Calculated properties

According to PBE, NbWSi4 [C2/m] (uniaxial strain ε = -1.5% along [010]) has a largest W–ligand distance in the first coordination shell of 2.685 Å and a mean transverse normal strain of 0.433 %. According to PET-OMat-S (machine-learned potential), PbGeSi [Imma] has an average volume per atom of 28.2 Å^3/atom. Experimentally, CdTe (zinc blende, F-43m) has a band gap of 1.5 eV. According to PBE+D3(BJ), cadmium(II) telluride [P3m1] has a calculated lowest direct bandgap of 1.200 eV. At the RPBE level, NbWTi2O8 [Pm] (remark: doubtful: it includes the strain energy of another functional's geometry) shows a ΔHf of -2.59 eV atom⁻¹. In the lab, ZnTe (P63mc) shows a volume of 27.59 Å³/atom (diffraction). According to r²SCAN, hexagonal zinc telluride [P6_3mc] has an average volume per atom of 28.3 Å^3/atom. According to RPBE, ordered Sn0.5Ge0.5 [P6_3/mmc] (remark: doubtful: it relaxed to a cell whose proportions differ from the given one's by over 8%) has a N(E) within ~0.2 eV of EF of 0.502 states/eV per atom and an average Fermi velocity of 9.941 10⁵ m/s. According to PBE, Li4CuCoO4 [P2/m] (+1% (001) biaxial strain, out-of-plane dimension fixed) has an average distance from each atom to its closest neighbor of 1.957 Å, a smallest first-neighbour distance of cobalt of 1.906 Å and a largest Co–ligand distance in the first coordination shell of 1.906 Å. According to r²SCAN, BaNi2Nb2O9 [Cmc21] has a largest atomic spin magnetic moment of 1.240 Bohr magnetons. According to PBEsol, Al3PAs2 [Cmc2_1] (+3% [010] uniaxial strain, lateral dimensions fixed) has an average distance from each atom to its closest neighbor of 2.420 Å, a smallest first-neighbour distance of phosphorus of 2.391 Å and a largest P–ligand distance in the first coordination shell of 2.408 Å. At the PBE level, In3Al2As2Sb3 [R3m] ((0001) biaxial strain, ε = +2%) shows an E_strained − E_unstrained of 7.063 meV per atom and an avg. in-plane stress (+ = tension) of 1.775 GPa. At the SevenNet-l3i5+D3(BJ) (machine-learned potential) level, Cu2InGaO4 [P-6m2] shows a C44 of 24.54 GPa. According to HSE06, SnGe4Se2Te3 [I4mm] has a calculated bandgap energy of 0.57 eV.